First-principles data

[DFT-r2SCAN] lanthanum orthotellurate (P21/c): r2SCAN gap without the coupling = 4.23 eV [expt.: La2TeO6 (P212121): optical gap = 4.3 eV (roughly, at an unstated temperature, from a diffuse-reflectance Tauc plot, on a powder)]
[DFT-r2SCAN] NpNi2Si2 (I4/mmm): mean Bader charge (Np) = 1.49 e, mean Bader charge (Ni) = -0.53 e, mean Bader charge (Si) = -0.22 e